DFT results

At the DFT-PBEsol level, TaNbO4 in #65 (pressurized to 12 GPa) shows a longest O–neighbour distance in the first coordination sphere of 2.046 Å and a change in cell volume of -4.100 %. According to DFT-PBE, In2PSb in #160 (with the lattice vectors of In2PAs) has an average distance from each atom to its closest neighbor of 2.568 Å and a mean distance d_avg of the 4 nearest atoms from the Sb site of 2.717 Å. At the DFT-PBEsol level, WCrO6 in #129 shows a volume of 13.7 Å³/atom. At the DFT-PBE level, Li2NbSbO6 in #148 (with the lattice vectors of Li2NbBiO6) (remark: without LO-TO splitting) shows an ω_max(Γ) of 744 cm^-1. At the DFT-PBE level, a two-dimensional structure of In3Ga5Se8 (+1% equibiaxial in-plane strain) shows an ionization energy of 5.77 eV. According to vdW-DF-cx, In4AlP5 in #160 (+2% uniaxial deformation along [0001]) has an electron effective mass m* of 0.08 m_e. According to DFT-PBE, ScFe6Ge6 in P6/mmm (no spin) (remark: doubtful) has a DOS within ~0.4 eV of E_F of 1.403 states/eV per atom. According to optB88-vdW, TaMo in #65 (biaxially strained by +0.8% in the (001) plane) has a volume of 17.0 Å³/atom. In the lab, LaNiSi (I41md) shows a = 4.18, c = 14.078 Å (powder XRD). According to DFT-r2SCAN, LaNiSi in #109 has a cell parameter a of 4.188 Å, a cell parameter along the c axis of 13.95 Å, a density ρ of 6.126 g cm⁻³, an average distance from each atom to its closest neighbor of 2.597 Å, a shortest Si–neighbor distance in the first coordination shell of 2.364 Å and a longest Si–neighbour distance in the first coordination sphere of 2.376 Å. According to Tersoff (force field), GeSi5 in #156 (+2.25% (0001) biaxial strain, out-of-plane dimension fixed) has an elastic strain energy of 14.39 meV/atom and an average of the two in-plane principal stresses (tension taken as positive) of 4.783 GPa. According to r2SCAN+rVV10, Hf2ZrVO8 in #12 has a largest on-site spin moment of 1.064 Bohr magnetons. At the revTPSS level, β-brass (CuZn) in Pm-3m (-1.2% biaxial strain in the (110) plane) shows a DOS within ~0.2 eV of E_F of 0.243 states/eV per atom and a Fermi-surface average of v_F of 12.96 10⁵ m/s.